Within SevenNet-0 (machine-learned potential), La2RuAlO6 (P4/mmm) (remark: without LO-TO splitting) is found to have a highest phonon wavenumber at q = 0 (without LO–TO splitting) of 708 1/cm.
Within PBE, MoW3O12 (No. 75) is found to have a calculated E_gap of 0.69 eV.
CdZnW2O8 (P2) (+1.6% biaxial strain in the (100) plane, other dimensions held) was studied in PBEsol+U, where its energy difference ΔE with respect to the unstrained lattice equals 5.202 meV atom⁻¹ and its mean biaxial stress (tension positive) equals 4.675 GPa.
Within PET-OMAD-S (machine-learned potential), Au2Na4CS (No. 38) is found to have a formation energy from the elements of -0.12 eV per atom.
Ni3FeB4 (No. 6) (+3.6% shear strain between [010] and [001]) was studied in PBE, where its net magnetization equals 0.11 μB per atom.
Within PBEsol, Ni2SeO (No. 123) is found to have a calculated density of 7.283 g/cm³, an avg. NN distance r_NN of 2.270 angstrom, a unit cell dimension a of 3.265 angstrom, a cell length c of 4.541 angstrom and an average distance from the Se site to its 6 nearest neighbors of 2.296 angstrom.
diamond cubic Sn (-1.6% uniaxial strain along [001]) was studied in PBE (remark: without LO-TO splitting), where its highest phonon wavenumber at q = 0 (without LO–TO splitting) equals 175 1/cm. Experimentally, Sn (diamond cubic (alpha-Sn), Fd-3m) has a highest zone-centre phonon of 198 cm⁻¹ (film, 300 K, Raman spectroscopy).
Within PBE+U, PbMnTi2O6 (P4/mmm) is found to have an electron band mass of 0.38 m0.
Within PBEsol, HgCdSSe (No. 160) (at 4 GPa) is found to have a unit cell dimension a of 4.148 angstrom, a cell length c of 20.34 angstrom, a calculated density of 6.972 g/cm³, an avg. NN distance r_NN of 2.518 angstrom, a smallest first-neighbour distance of mercury of 2.493 angstrom and a longest Hg bond length in the first coordination shell of 2.588 angstrom.
Within LAK, zinc blende SiSn is found to have a volume of 28.4 Å³ per atom.
BiCd3NAs2 (No. 187) (at 3 GPa) was studied in PBE, where its volume equals 26.1 Å³ per atom.
SnSiO4 (No. 20) was studied in r2SCAN (remark: doubtful), where its directionally averaged hole effective mass (harmonic mean) equals 4.086 m0.
ZrPtS4 (P2/c) (at 1 GPa) was studied in HSE06@PBE, where its calculated E_g^dir equals 1.409 eV.
Within PBEsol, ZrLu4O4Se4 (No. 12) is found to have a volume of 18.5 Å³ per atom.
ZnSe (-1.5% biaxial strain in the (001) plane) was studied in PBEsol, where its calculated E_gap equals 1.24 eV. As measured, unstrained ZnSe (F-43m) has a band gap of 2.7 eV (bulk).
La2SrP2Cl2 (No. 9) was studied in PBEsol, where its smallest first-neighbour distance of chlorine equals 2.893 angstrom and its longest Cl bond length in the first coordination shell equals 3.795 angstrom.